First-principles data

Compound, Space group, System, experimental value, Functional, Remark, Result
In2GaAlN4, "P-42m, no. 111", -3% isotropic strain within the (001) plane, -, PBEsol on HSE06 bands with spin–orbit coupling, -, "orientation-averaged electron mobility at 300 K 1262 cm²/Vs; electron mobility μ_n (avg. in strained plane, T = 300 K) 1261 cm²/Vs; electron drift mobility at 300 K, perpendicular to the strain plane 1264 cm²/Vs; directionally averaged hole mobility at 300 K 57.98 cm²/Vs; average hole mobility in the strained plane at 300 K 60.76 cm²/Vs; p-type carrier mobility at 300 K, perpendicular to the plane of applied strain 52.41 cm²/Vs"
PtIrCu2, Fm-3m, -, -, HSE03, -, density of states within about 0.2 eV of the Fermi energy 1.134 states/eV per atom; mean Fermi velocity ⟨v_F⟩ 2.939 10⁵ m/s
Li2ScRhO4, P2/m, -, -, r²SCAN, -, E_f -2.37 eV/atom
K2Na2STe, "P4mm, no. 99", -, -, GGA-PBEsol, without LO-TO splitting, highest Γ-point phonon frequency 211 cm⁻¹
wolframite-type scandium orthotantalate, -, -, -, DD-RSH-CAM+SOC, -, calculated electronic band gap 7.11 eV
YSc3Ag4, "Im-3m, no. 229", -, -, PET-OMAD-S (machine-learned potential), -, modulus of rigidity (Hill average) 29.76 GPa; Young's modulus E in the Hill approximation 79.43 GPa; highest zone-center phonon frequency of the computed cell 198.6 cm⁻¹; enthalpy of mixing ΔH_mix from the Pm-3m end members YAg and ScAg 19.89 meV per atom; Poisson's ratio (Voigt–Reuss–Hill average) 0.335; v_L (polycrystal) 4.223 km s⁻¹
ZrTiN2, P4/mmm, -, -, GGA-PBEsol, -, E_f -1.84 eV/atom
L12 Pt3In, Pm-3m, +0.75% uniaxial strain along [111], -, optB88-vdW, without LO-TO splitting, highest Γ-point phonon frequency 174 cm⁻¹
MgZnSn2Se3Te, "Cm, no. 8", -, -, GGA-PBEsol, -, volume per atom 26.6 A^3/atom
Hf3SiC, Cmcm, -, -, HSE12s, -, volume per atom 16.5 A^3/atom
stannite Ag2CoSnS4, -, -, -, r²SCAN, not the ground state; without LO-TO splitting, highest Γ-point phonon frequency 324 cm⁻¹
CaIn2PbBr6, "R3, no. 146", uniaxial strain ∥ [0001]: -3%, -, r2SCAN+SOC, -, energy difference ΔE with respect to the unstrained lattice 0.932 meV per atom; uniaxial stress (tension positive) -0.267 GPa
BaSrPtI, "P21/m, no. 11", -, -, r2SCAN+SOC, -, volume per atom 35.4 A^3/atom
Au3TaSSe3, "R3m, no. 160", -, -, TM, doubtful: it includes the strain energy of another functional's geometry, E_f -0.21 eV/atom
Eu3InO, "Pm-3m, no. 221", -, -, SevenNet-0 (machine-learned potential), -, E_f -1.43 eV/atom
LaYCu2In6, Amm2, -, -, r²SCAN, -, volume per atom 23.3 A^3/atom
Pd5Ge7, "I4mm, no. 107", -, -, HSE, -, E_f -0.33 eV/atom
Ti3Mo, "Immm, no. 71", using the V3Mo cell parameters, -, r²SCAN, -, "density of states within about 0.2 eV of the Fermi energy 1.179 states/eV per atom; mean Fermi velocity ⟨v_F⟩ 3.354 10⁵ m/s; polarization-averaged intraband plasma energy 5.884 eV; bulk resistivity × MFP, directional mean 5.917 10⁻¹⁶ Ω m²"
Li4CuNI2, "Immm, no. 71", -, -, r²SCAN, without LO-TO splitting, highest Γ-point phonon frequency 611 cm⁻¹
orthorhombic tridymite (silicon(IV) oxide), "C2221, no. 20", +0.5% isotropic strain within the (001) plane, "unstrained SiO2 (rutile (stishovite), P42/mnm): highest zone-centre phonon = 967 cm⁻¹ (Raman scattering)", GGA-PBEsol, without LO-TO splitting, highest Γ-point phonon frequency 1233 cm⁻¹
CdCu2SnTe3Se, "Cm, no. 8", -, -, r²SCAN, -, crystallographic density D_x 5.919 g/cm^3; average nearest-neighbour interatomic distance 2.545 angstrom; lattice constant a 8.697 angstrom; cell parameter along the b axis 8.711 angstrom; c-axis lattice parameter 7.444 angstrom; conventional-cell β 125.3 °
Mg2Nb2O7, "C2/m, no. 12", -, -, HSE, -, minimum optical phonon frequency ω_min at the Γ point (imaginary modes negative) 32.71 cm⁻¹
β-gallium monoselenide, "P63/mmc, no. 194", initialized in the P63/mmc phase, GaSe (phase not stated): formation enthalpy = -38.5 kcal/mol (298 K), DFT-LDA, doubtful: it includes the strain energy of another functional's geometry, E_f -0.56 eV/atom
cadmium(II) selenide (CdSe), "Fm-3m, no. 225", -1.2% isotropic strain within the (110) plane, -, vdW-DF-cx, -, minimum optical phonon frequency ω_min at the Γ point (imaginary modes negative) 101.7 cm⁻¹
Ca2AgCd, "P4/mmm, no. 123", -, -, HSE, without LO-TO splitting, highest Γ-point phonon frequency 180 cm⁻¹
NbIr, P4/mmm, -0.8% biaxial strain in the (110) plane, -, r²SCAN, -, "density of states within about 0.2 eV of the Fermi energy 0.757 states/eV per atom; mean Fermi velocity ⟨v_F⟩ 6.458 10⁵ m/s; energy difference ΔE with respect to the unstrained lattice 2.069 meV per atom; average in-plane normal stress (+ tensile, − compressive) -2.363 GPa"
HfPdZn4, "P6/mmm, no. 191", -, -, GGA-PBEsol, -, electron-phonon resistivity at 300 K 17.1 μΩ cm
Zn3InAlSe5S, "R3, no. 146", -, -, r²SCAN, -, crystallographic density D_x 4.795 g/cm^3; average nearest-neighbour interatomic distance 2.411 angstrom; lattice constant a 6.875 angstrom; c-axis lattice parameter 19.41 angstrom; average distance d_avg from Se to the 3 nearest atoms 2.472 angstrom; average distance d_avg from S to the 3 nearest atoms 2.399 angstrom
Rb3TlCl4, I4/mmm, -, -, r²SCAN, without LO-TO splitting, highest Γ-point phonon frequency 131 cm⁻¹
MgTaZn, "P4/nmm, no. 129", -, -, MACE-MPA-0 (machine-learned potential), -, elastic stiffness constant C11 149.9 GPa; elastic stiffness constant C12 47.17 GPa; elastic stiffness constant C13 58.83 GPa; elastic stiffness constant C33 103.5 GPa; elastic stiffness constant C44 18.22 GPa
MnCrAlB2, "C2/m, no. 12", -, -, PET-OMat-S (machine-learned potential), -, modulus of rigidity (Hill average) 138.9 GPa; Young's modulus E in the Hill approximation 341.2 GPa; highest zone-center phonon frequency of the computed cell 897.9 cm⁻¹; enthalpy of mixing ΔH_mix from the Cmmm end members Mn2AlB2 and Cr2AlB2 -6.067 meV per atom; Poisson's ratio (Voigt–Reuss–Hill average) 0.229; v_L (polycrystal) 8.402 km s⁻¹
Ag3H2F, I4/mmm, -, -, HSE, -, E_f -0.15 eV/atom